NaGa2PSe2 (space group I-4m2)
functional: r2SCAN+rVV10
calculated Eg: 1.47 eV

OsPdSb6 (space group C2/m)
functional: hybrid DFT (HSE06)
calculated Eg: 0.00 eV

Sr2HfO4 (space group P4_2/ncm)
functional: hybrid DFT (HSE06)
calculated Eg: 5.42 eV

VCr2B4 (space group Immm), no spin
functional: DFT (r2SCAN)
calculated Eg: 0.00 eV

NaBeAs (space group P4/nmm)
functional: hybrid DFT (HSE06)
calculated Eg: 1.97 eV

pyrochlore Tb2Ti2O7
functional: hybrid DFT (HSE06)
remark: 4f levels left out
calculated Eg: 4.50 eV

Ba2ZnGe2S7 (space group P-42_1m)
functional: hybrid DFT (HSE06)
calculated Eg: 2.89 eV

In3AlP4 (space group I-42m)
functional: hybrid DFT (HSE06)
calculated Eg: 2.00 eV
measured: In3AlP4 (alloy, P63mc): band gap = 2.05 eV (nanostructure, 300 K, cathodoluminescence)

N2S4O2 (space group P-1)
functional: r2SCAN+rVV10
calculated Eg: 2.10 eV

Sc6Mg2O (space group P-3m1)
functional: DFT (r2SCAN)
calculated Eg: 0.00 eV

AgZn2AlSe4 (space group I-42m)
functional: hybrid DFT (HSE06)
calculated Eg: 2.16 eV

ScNiCu2 (space group R-3m)
functional: DFT (r2SCAN)
calculated Eg: 0.00 eV

La3Mo14O30 (space group P-1)
functional: DFT (r2SCAN)
calculated Eg: 0.30 eV

Ti4Zn3Ga (space group Pmmm)
functional: DFT-PBEsol
calculated Eg: 0.00 eV

CuNbO3 (space group R3c)
functional: HSEsol
calculated Eg: 2.04 eV
measured: CuNbO3 (C2/m): band gap = 1.89 eV (powder, diffuse reflectance)

CuBe2GaTe4 (space group I-4)
functional: hybrid DFT (HSE06)
calculated Eg: 1.62 eV